Computed values

Compound, Symmetry, Theory, Result, measured
RbTl(SH)₂, "I4/m, no. 87", r2SCAN shifted to the HSE06 gap, refractive index at long wavelengths 2.15; electronic permittivity 4.63; refractive index at 589 nm 2.28; birefringence at long wavelengths 0.043; birefringence at 589 nm 0.040; Abbe number 11, -
K2NaGaO3, Cmme, r2SCAN shifted to the HSE06 gap, refractive index at long wavelengths 1.66; electronic permittivity 2.75; refractive index at 589 nm 1.69; birefringence at long wavelengths 0.017; birefringence at 589 nm 0.019; Abbe number 33, -
Sr2AuF6, Cmce, r2SCAN shifted to the HSE06 gap, refractive index at long wavelengths 1.56; electronic permittivity 2.44; refractive index at 589 nm 1.58; birefringence at long wavelengths 0.039; birefringence at 589 nm 0.044; Abbe number 55, -
Fr₂RbAsCl₆, "Fm-3m, no. 225", r2SCAN+rVV10 shifted to the HSE06 gap, refractive index at long wavelengths 1.83; electronic permittivity 3.36; refractive index at 589 nm 1.89; Abbe number 21; onset of direct absorption at 1 per μm 4.29 eV; computed onset above band gap 0.00 eV, -
MgSn2Te3, Fddd, r2SCAN+rVV10 shifted to the HSE06 gap, refractive index at long wavelengths 4.75; electronic permittivity 22.6; refractive index at 589 nm 4.72; birefringence at long wavelengths 0.153; birefringence at 589 nm 1.119; onset of direct absorption at 1 per μm 1.08 eV, -
C₁₂H₁₂BN₈Tl, "P-1, no. 2", r2SCAN+rVV10 shifted to the HSE06 gap, refractive index at long wavelengths 1.79; electronic permittivity 3.20; refractive index at 589 nm 1.83; birefringence at long wavelengths 0.053; birefringence at 589 nm 0.058; Abbe number 30, -
rubidium manganese chloride (Rb₆Mn₃Cl₁₄), "P3, no. 143", r2SCAN+U+rVV10 shifted to the HSE06 gap, refractive index at long wavelengths 1.71; electronic permittivity 2.93; refractive index at 589 nm 1.71; birefringence at long wavelengths 0.025; birefringence at 589 nm 0.007; onset of direct absorption at 1 per μm 1.29 eV, -
lithium platinum fluoride (LiPtF₅), "C2/c, no. 15", r2SCAN shifted to the HSE06 gap, refractive index at long wavelengths 1.68; electronic permittivity 2.81; refractive index at 589 nm 1.72; birefringence at long wavelengths 0.116; birefringence at 589 nm 0.176; onset of direct absorption at 1 per μm 3.48 eV, -
CaIrO3-type NaCoF₃, -, r2SCAN+U shifted to the HSE06 gap, refractive index at long wavelengths 1.48; electronic permittivity 2.18; refractive index at 589 nm 1.49; birefringence at long wavelengths 0.017; birefringence at 589 nm 0.018; Abbe number 73, NaCoF3 (Pnma): refractive index 1.455 (at 589 nm)
ahlfeldite (NiSeO₃·2H₂O), -, r2SCAN+U shifted to the HSE06 gap, refractive index at long wavelengths 1.74; electronic permittivity 3.04; refractive index at 589 nm 1.77; birefringence at long wavelengths 0.080; birefringence at 589 nm 0.086; Abbe number 43, "refractive index 1.744 (ahlfeldite, at 589 nm, single value)"
Sr2RhF8, C2/m, r2SCAN shifted to the HSE06 gap, refractive index at long wavelengths 1.58; electronic permittivity 2.51; refractive index at 589 nm 1.62; birefringence at long wavelengths 0.096; birefringence at 589 nm 0.124; onset of direct absorption at 1 per μm 2.32 eV, -
RbAs₄O₆F, "P6/mmm, no. 191", r2SCAN+rVV10 shifted to the HSE06 gap, refractive index at long wavelengths 1.79; electronic permittivity 3.22; refractive index at 589 nm 1.83; birefringence at long wavelengths 0.117; birefringence at 589 nm 0.130; Abbe number 31, -
Cs₂AgBi intermetallic, "Cmcm, no. 63", r2SCAN+rVV10 shifted to the HSE06 gap, refractive index at long wavelengths 2.74; electronic permittivity 7.51; refractive index at 589 nm 4.04; birefringence at long wavelengths 0.452; birefringence at 589 nm 1.499; onset of direct absorption at 1 per μm 1.85 eV, -
γ-LiIO₃, -, r2SCAN shifted to the HSE06 gap, refractive index at long wavelengths 1.86; electronic permittivity 3.45; refractive index at 589 nm 1.90; birefringence at long wavelengths 0.195; birefringence at 589 nm 0.211; Abbe number 31, "LiIO3 (P63): electronic permittivity 3.61 (in the basal plane, measured optical dielectric tensor); LiIO3 (hexagonal, P63): refractive index 1.883 (at 633 nm); LiIO3 (α, P63): size of the birefringence 0.1406 (single crystal, at 1060 nm)"
cesium rubidium hydride (Cs₅RbH₆), "C2/m, no. 12", r2SCAN+rVV10 shifted to the HSE06 gap, refractive index at long wavelengths 1.69; electronic permittivity 2.86; refractive index at 589 nm 1.75; birefringence at long wavelengths 0.000; birefringence at 589 nm 0.000; Abbe number 14, -
C₆H₁₆MgO₈, "P2₁/c, no. 14", r2SCAN+rVV10 shifted to the HSE06 gap, refractive index at long wavelengths 1.53; electronic permittivity 2.33; refractive index at 589 nm 1.54; birefringence at long wavelengths 0.030; birefringence at 589 nm 0.032; Abbe number 68, -
K₇SrY₂B₁₅O₃₀, "R32, no. 155", r2SCAN shifted to the HSE06 gap, refractive index at long wavelengths 1.54; electronic permittivity 2.36; refractive index at 589 nm 1.55; birefringence at long wavelengths 0.004; birefringence at 589 nm 0.004; Abbe number 71, -
rubidium thallium indium bromide (RbTl₂InBr₄), "P2/m, no. 10", r2SCAN+rVV10 shifted to the HSE06 gap, refractive index at long wavelengths 2.10; electronic permittivity 4.39; refractive index at 589 nm 2.23; birefringence at long wavelengths 0.004; birefringence at 589 nm 0.004; onset of direct absorption at 1 per μm 2.59 eV, -
praseodymium indium chloride (PrIn₂Cl₅), "Pnma, no. 62", r2SCAN+rVV10 shifted to the HSE06 gap, refractive index at long wavelengths 2.11; electronic permittivity 4.47; refractive index at 589 nm 2.21; birefringence at long wavelengths 0.034; birefringence at 589 nm 0.038; Abbe number 15, -
tetragonal Rb₂TeBr₆, -, r2SCAN+rVV10 shifted to the HSE06 gap, refractive index at long wavelengths 2.19; electronic permittivity 4.81; refractive index at 589 nm 2.41; birefringence at long wavelengths 0.006; birefringence at 589 nm 0.007; onset of direct absorption at 1 per μm 2.86 eV, -
zinc aluminum sulfide (ZnAl₂S₄), "I-42m, no. 121", r2SCAN shifted to the HSE06 gap, refractive index at long wavelengths 2.19; electronic permittivity 4.80; refractive index at 589 nm 2.26; birefringence at long wavelengths 0.018; birefringence at 589 nm 0.019; Abbe number 24, -
potassium barium uranium bromide (KBaUBr₆), "P-31c, no. 163", r2SCAN+U shifted to the HSE06 gap, refractive index at long wavelengths 1.72; electronic permittivity 2.95; refractive index at 589 nm 1.76; birefringence at long wavelengths 0.031; birefringence at 589 nm 0.035; Abbe number 20, -
ScVO₂Br₂, "Pmm2, no. 25", r2SCAN+U+rVV10 shifted to the HSE06 gap, refractive index at long wavelengths 1.99; electronic permittivity 3.96; refractive index at 589 nm 2.04; birefringence at long wavelengths 0.166; birefringence at 589 nm 0.198; Abbe number 19, -
NaEuP2O7, P21/c, r2SCAN shifted to the HSE06 gap, refractive index at long wavelengths 1.69; electronic permittivity 2.85; refractive index at 589 nm 1.74; birefringence at long wavelengths 0.091; birefringence at 589 nm 0.138; Abbe number 11, -